Q: What does DFT (r2SCAN) give for Co4Fe4Li7As8 (space group Pmm2, No. 25)?
A: The cell volume per atom is 15.6 A^3/atom.

Task: estimate the r2SCAN+rVV10 result for RuNbInS5 (space group R3m, No. 160).
Answer: crystallographic density Dx 4.92 g cm⁻³, energy relative to competing phases 262 meV/atom, cohesive energy per atom 4.63 eV atom⁻¹ and electronic density of states at the Fermi level N(EF) 0.44 per eV per atom

Task: estimate the r2SCAN+rVV10 result for RuTi3S6 (space group R-3, No. 148).
Answer: formation energy -1.42 eV atom⁻¹

Q: What does r2SCAN+rVV10 give for V2IrO7 (space group I4/mcm, No. 140) (remark: the magnetic order is undecided)?
A: The highest magnetic moment on any atom is 0.10 Bohr magnetons, the magnetisation μ0M is 0.03 T, the abs((N_↑ − N_↓)/(N_↑ + N_↓)) at EF is 20 % and the magnetic energy difference ΔE = E_other − EFM (lowest-energy other order) is 0.0 meV per magnetic atom.

Q: What does rev-vdW-DF2 give for NO2 (space group P21)?
A: The net spin moment is 0.00 Bohr magnetons per atom.

Task: estimate the HSE06+D3 result for Ge5Se4S (space group C2/m, No. 12).
Answer: calculated band gap Eg 0.00 eV

Q: What does hybrid DFT (HSE06) give for Zn2PN3 (space group P63mc)?
A: The calculated band gap Eg is 3.47 eV.
Measurements on Zn2PN3 (Cmc21) find a band gap of 3.7 eV (powder, diffuse reflectance).

Q: What does DFT (r2SCAN) give for Mo2Ta2C3 (space group R-3m, No. 166)?
A: The cell volume per atom is 11.7 A^3/atom.

Q: What does DFT (r2SCAN) give for Ba6Y2Al4O15 (space group C2)?
A: The bulk modulus K is 104 GPa.
As measured, Ba6Y2Al4O15 (phase not stated) has a bulk modulus of 89.8 GPa (ceramic).

Q: What does r2SCANh give for bixbyite Ti2O3 (space group Ia-3)?
A: The highest magnetic moment on any atom is 0.72 Bohr magnetons, the magnetisation μ0M is 0.43 T and the magnetic energy difference ΔE = E_other − EFM (lowest-energy other order) is 1 meV per magnetic atom.

Task: estimate the DFT (r2SCAN) result for lanthanum indium oxide (space group Pnma, No. 62).
Answer: formation energy -2.77 eV atom⁻¹

Q: What does r2SCAN+rVV10 give for PtSi2P4 (space group P-3)?
A: The crystallographic density Dx is 4.79 g cm⁻³, the energy relative to competing phases is 39 meV/atom and the cohesive energy per atom is 4.68 eV atom⁻¹.

Task: estimate the diffusion Monte Carlo on cohesion (with LDA's fixed nodes, against r2SCAN) result for rutile magnesium difluoride.
Answer: change in cohesive energy on going from DFT to diffusion QMC -0.02 eV atom⁻¹

Q: What does DFT (r2SCAN) give for the (100) surface of TaPtCu (space group Pnma)?
A: The surface energy is 2.22 J/m2.

Task: estimate the derived from VASP (r2SCAN) and from the RPA on formation and cohesion (on r2SCAN's orbitals) result for VInF6 (space group R-3, No. 148).
Answer: random-phase approximation energy of formation relative to the DFT value 0.18 eV atom⁻¹

Q: What does r2SCAN+rVV10 give for GaGeBi2 (space group R3m, No. 160)?
A: The net spin moment is 0.00 Bohr magnetons per atom.

Task: estimate the hybrid DFT (HSE06) result for OsMg2Tl3O9 (space group P-3c1, No. 165) (remark: the magnetic order is undecided).
Answer: net spin moment 0.00 Bohr magnetons per atom

Task: estimate the r2SCAN+rVV10 result for LaNbF7 (space group P21/c).
Answer: cell volume per atom 13.3 A^3/atom

Task: estimate the r2SCAN+rVV10 result for Al2Zn2PN5 (space group Pmmn, No. 59).
Answer: crystallographic density Dx 4.67 g cm⁻³, energy relative to competing phases 265 meV/atom and cohesive energy per atom 4.61 eV atom⁻¹

Q: What does r2SCAN+rVV10 give for GeSe3 (space group Cc, No. 9)?
A: The crystallographic density Dx is 4.20 g cm⁻³ and the cohesive energy per atom is 3.22 eV atom⁻¹.
Measurements on GeSe3 (amorphous) find a density of 4.355 g/cm³ (293 K).

Task: estimate the DFT (r2SCAN) result for Nb2FeCo (space group P2).
Answer: formation energy -0.07 eV atom⁻¹

Task: estimate the r2SCAN+rVV10 result for BiSb2Se5 (space group Pnnm, No. 58).
Answer: cell volume per atom 28.1 A^3/atom

Task: estimate the DFT (r2SCAN) result for Fe3Ba2O7 (space group P-42_1m, No. 113).
Answer: crystallographic density Dx 4.74 g cm⁻³, energy relative to competing phases 66 meV/atom and cohesive energy per atom 5.31 eV atom⁻¹

Q: What does r2SCAN+rVV10 give for SnPtIrSiSb (space group P2_1, No. 4)?
A: The formation energy is -0.47 eV atom⁻¹.

Task: estimate the DFT (r2SCAN) result for YScFe2CoIr (space group Cm).
Answer: cell volume per atom 15.9 A^3/atom

Task: estimate the DFT (r2SCAN) result for Cr6B (space group Cmcm, No. 63).
Answer: crystallographic density Dx 6.65 g cm⁻³, energy relative to competing phases 30 meV/atom, cohesive energy per atom 3.96 eV atom⁻¹ and electronic density of states at the Fermi level N(EF) 0.27 per eV per atom

Task: estimate the hybrid DFT (HSE06) result for V2MgSe3 (space group P6_3/mcm, No. 193).
Answer: calculated smallest direct band-gap energy Eg,dir 3.06 eV

Task: estimate the DFT (r2SCAN) result for SnZnAu3Fe3Mo (space group P4/nmm, No. 129).
Answer: cell volume per atom 16.0 A^3/atom

Q: What does DFT (r2SCAN) give for the LiK2CsGe2Si2(001) surface (space group Pnma, No. 62)?
A: The ionization potential (IP) is 2.40 eV.

Q: What does DFT (r2SCAN) give for CsAg2F6 (space group P4/m)?
A: The bulk modulus K is 41 GPa.

Q: What does r2SCAN+U give for OsThMnLaO7 (space group Imm2, No. 44)?
A: The highest magnetic moment on any atom is 4.22 Bohr magnetons, the magnetisation μ0M is 0.00 T and the magnetic energy difference ΔE = E_other − EFM (lowest-energy other order) is -129 meV per magnetic atom.

Q: What does DFT (r2SCAN) give for NbW2Mn4B4 (space group I4/mmm)?
A: The G-modulus is 160 GPa and the Young's modulus E is 403 GPa.